DFT results

Compound; Space group; System; measured; Theory; Remark; Result
Co2 Ge1 Pd2 Si1; P-6m2; -; -; PET-OMat-S (machine-learned potential); "not the ground state; without LO-TO splitting"; top zone-centre optical mode 313 cm^-1
O4 Sr1 Ta1 Zn1; I4mm; -; -; MACE-MPA-0 (machine-learned potential); -; frequency of the lowest Γ-point optical mode (negative values denote imaginary frequencies) -86.84 cm^-1
PbSiC2; P3m1; -; -; PBEsol; -; theoretical electronic band gap 0.25 eV
B1 Nb4 P1 Te2; P-3m1; -; -; SevenNet-l3i5 (machine-learned potential); -; incompressibility 131 GPa
Ge1 Hf1 O4; P-4m2; -; -; SevenNet-l3i5 (machine-learned potential); -; frequency of the lowest Γ-point optical mode (negative values denote imaginary frequencies) -79.70 cm^-1
Fe1 Ni3; R-3m; uniaxial [11-20] strain of +2%, laterally clamped; -; EAM (force field); -; "strain energy Es 3.862 meV per atom; uniaxial normal stress (compression negative) 5.442 GPa"
Hf1 Se1 Te1; P3m1; -; -; PBEsol; -; D(E) averaged from about 0.4 eV below to about 0.4 eV above EF 0.180 states/eV per atom
Al3 As1 In1 N3; P3m1; (0001) in-plane biaxial strain of +3%, no out-of-plane cell relaxation; -; PBEsol; -; "D(E) averaged from about 0.2 eV below to about 0.2 eV above EF 0.118 states/eV per atom; strain energy Es 20.51 meV per atom; average in-plane stress (tensile positive) 7.325 GPa"
Co2 Cu2 Ga1 In1; P-6m2; -; -; MACE-MPA-0 (machine-learned potential); -; frequency of the lowest Γ-point optical mode (negative values denote imaginary frequencies) -45.63 cm^-1
I4 Pb1 Sn1; R-3m; (0001) in-plane biaxial strain of +0.5%; -; rev-vdW-DF2; -; lattice strain perpendicular to the (0001) planes -0.460 %
Co2NiSn2S2; C2/m; -; -; PBE; -; ΔHf -0.34 eV atom⁻¹
Al1 Ga2 N1 P2; P3m1; lattice fixed to that of In2AlNP2; -; PBEsol; -; "avg. NN distance rNN 2.255 Å; first-shell ⟨d⟩ at the Ga site 2.286 Å"
Ca1 Co1 F6 Na1; C2/c; -; -; r2SCAN; -; magnetization M 0.45 μB/atom
ordered Ta0.25Nb0.75C; P-6m2; (0001) in-plane biaxial strain of +0.8%; -; CHGNet 0.3.0 (machine-learned potential); -; "strain energy Es 1.872 meV per atom; average in-plane stress (tensile positive) 2.896 GPa"
Mo1 Se1 Te1; -; free-standing 2D crystal; -; PBEsol; doubtful; CBM depth below vacuum 4.66 eV
O6 Ru1 Sr2 Zr1; I4/m; uniaxially strained by +0.8% along [001]; -; optB88-vdW; -; "D(E) averaged from about 0.2 eV below to about 0.2 eV above EF 0.272 states/eV per atom; spin polarisation in the vicinity of the Fermi level -95.35 %; maximum site-projected spin moment 1.397 μB"
CuPt-type In0.5Ga0.5P; -; at p = 1.5 GPa; -; PBEsol; -; change in cell volume -1.934 %
wolframite-type NiWO4; -; uniaxially strained by +2% along [100]; unstrained NiWO4 (P2/c): ordered moment 2.25 μB (single crystal, for Ni, single-crystal neutron diffraction); LDA+U; not the ground state; maximum site-projected spin moment 1.778 μB
Ag1 Co1 Cu1 Sn1; F-43m; at p = 2.5 GPa; -; PBEsol; -; volume 14.4 Å^3/atom
Te1 Zn1; -; -; band gap 2.26 eV; GW (G₀W₀@PBE); -; theoretical electronic band gap 1.95 eV
Ge1 Si5; Cmc21; -; -; LDA; -; theoretical electronic band gap 0.37 eV
ordered Zr0.25Ti0.75Si; Pm; (001) in-plane biaxial strain of -0.75%; -; LDA; -; D(E) averaged from about 0.2 eV below to about 0.2 eV above EF 0.308 states/eV per atom
O4 Sc1 Ta1; P-4m2; at p = 5 GPa; -; LDA; -; theoretical electronic band gap 2.48 eV
C4 Nb2 Ta1 W1; Pmm2; (001) in-plane biaxial strain of +4.5%, no out-of-plane cell relaxation; -; PBEsol; -; "D(E) averaged from about 0.2 eV below to about 0.2 eV above EF 0.724 states/eV per atom; strain energy Es 100.7 meV per atom; average in-plane stress (tensile positive) 29.90 GPa"
ordered Sn0.5Si0.5O2; F-43m; -; -; LDA; -; "modulus of rigidity (Hill average) 25.28 GPa; E_VRH 70.47 GPa; elastic tensor component C11 126.9 GPa; elastic tensor component C12 102.5 GPa; elastic tensor component C44 40.92 GPa"
Cs1 Mo2 O8 V1; P-3m1; at p = 2 GPa; -; HSE03; -; magnetization M 0.17 μB/atom
ScAgSe2; R3m; -; -; mBJ; -; hole effective mass (harmonic mean over directions) 0.453 m0
CdSnO3; C2/m; -; -; LAK; doubtful; hole effective mass (harmonic mean over directions) 2.234 m0
Hf1 K1 La1 O6 Ti1; F-43m; at p = 3 GPa; -; r2SCAN; -; volume 12.6 Å^3/atom
Cl5 F3 Mg4; P-43m; -; -; PET-MAD-S 1.6 (machine-learned potential); -; frequency of the lowest Γ-point optical mode (negative values denote imaginary frequencies) -196.4 cm^-1
Cd1 Fe1 O2; P4/mmm; -; -; LAK; -; magnetization M 0.96 μB/atom
Pt; Fm-3m; -; C44 76 GPa (fcc); r2SCAN; -; elastic tensor component C44 57.72 GPa